{"formula": "Mg2AsBiO6", "sg": "R3", "xc": "DFT (PBEsol)", "lowest optical phonon at the zone centre (negative if imaginary) [cm⁻¹]": 120.1, "mean electronic relative permittivity": 4.939, "long-wavelength refractive index (mean over directions)": 2.222, "birefringence (extraordinary less ordinary index)": 0.017}
{"formula": "Sc2Hf2Pd9Pt3", "sg": "Cm", "xc": "DFT (PBEsol)", "formation energy [eV/atom]": -1.0}
{"formula": "manganese telluride", "sg": "P63/mmc", "case": "under biaxial strain of -1% in the (0001) plane", "xc": "DFT-LDA", "density of states within about 0.2 eV of the Fermi level [states/eV per atom]": 0.572, "mean Fermi velocity [10⁵ m/s]": 2.614, "largest spin moment on one atom [μB]": 3.454, "energy relative to the unstrained cell [meV/atom]": 1.170, "mean in-plane stress, positive in tension [GPa]": -0.902, "measured": "unstrained MnTe (NiAs type, P63/mmc): ordered moment = 5 μB (for Mn)"}
{"formula": "BaSrBi4O12", "sg": "C2/m", "case": "ε_biax = +1.6% in the (001) plane, all other strains zero", "xc": "optPBE-vdW", "hole mass (harmonic mean over directions) [m_e]": 4.244}
{"formula": "NaCu2AsSe4", "sg": "P-42m", "xc": "DFT (PBEsol)", "density of states within about 0.2 eV of the Fermi level [states/eV per atom]": 0.341}
{"formula": "WMo2Ni", "sg": "R-3m", "xc": "PET-OMat-S (machine-learned potential)", "remark": "without LO-TO splitting", "highest zone-center phonon [cm-1]": 226}
{"formula": "Rb3MnO4", "sg": "I-42m", "case": "under an applied pressure of 0.5 GPa", "xc": "HSE06 hybrid DFT", "calculated band gap [eV]": 3.7}
{"formula": "carbon dioxide", "sg": "Pbcn", "case": "under biaxial strain of -0.75% in the (100) plane", "xc": "HSE06+D3", "lattice constant a [Å]": 4.890, "lattice constant b [Å]": 6.371, "lattice constant c [Å]": 5.893, "density [g/cm³]": 1.592, "mean distance to the nearest neighbour [Å]": 1.162, "shortest distance from C to its first shell of neighbours [Å]": 1.162, "measured": "unstrained CO2 (solid, Pa-3): density = 1.568 g/cm³ (solid)"}
{"formula": "In2SnC", "sg": "P63/mmc", "xc": "DFT (PBEsol)", "lowest optical phonon at the zone centre (negative if imaginary) [cm⁻¹]": 34.92}
{"formula": "In2HfSiO7", "sg": "Cm", "case": "uniaxial [001] strain of +1.6%", "xc": "evGW@r2SCAN", "calculated band gap [eV]": 5.5}
{"formula": "beta-tin selenide", "case": "under an applied pressure of 0.5 GPa", "xc": "rVV10", "volume [Å³/atom]": 28, "measured": "SnSe (Fm-3m) at ambient pressure: volume = 27.27 Å³/atom (diffraction)"}
{"formula": "Hf2SSeTe2", "sg": "Pmm2", "case": "under an applied pressure of 0.5 GPa", "xc": "r2SCAN meta-GGA", "volume [Å³/atom]": 29}
{"formula": "Ni3Se4", "sg": "R-3m", "xc": "vdW-DF-cx", "calculated band gap [eV]": 0.0, "measured": "Ni3Se4 (C2/m): band gap = 0 eV (metallic, no gap)"}
{"formula": "Cu4CoSi2S7", "sg": "C2", "xc": "r2SCAN meta-GGA", "remark": "not the ground state", "hole mass (harmonic mean over directions) [m_e]": 0.614, "largest spin moment on one atom [μB]": 2.307}
{"formula": "Co2PtPd", "sg": "P4/mmm", "case": "FM state", "xc": "LDA+SOC", "density of states within about 0.4 eV of the Fermi level [states/eV per atom]": 1.310, "largest spin moment on one atom [μB]": 1.819, "largest orbital moment on one atom, in size [μB]": 0.108}
{"formula": "Y4FeRuCo2", "sg": "Pm", "case": "+1.5% biaxial strain in the (010) plane", "xc": "MGGAC", "density of states within about 0.2 eV of the Fermi level [states/eV per atom]": 0.858, "spin polarisation near the Fermi level [%]": -35.40, "largest spin moment on one atom [μB]": 2.362}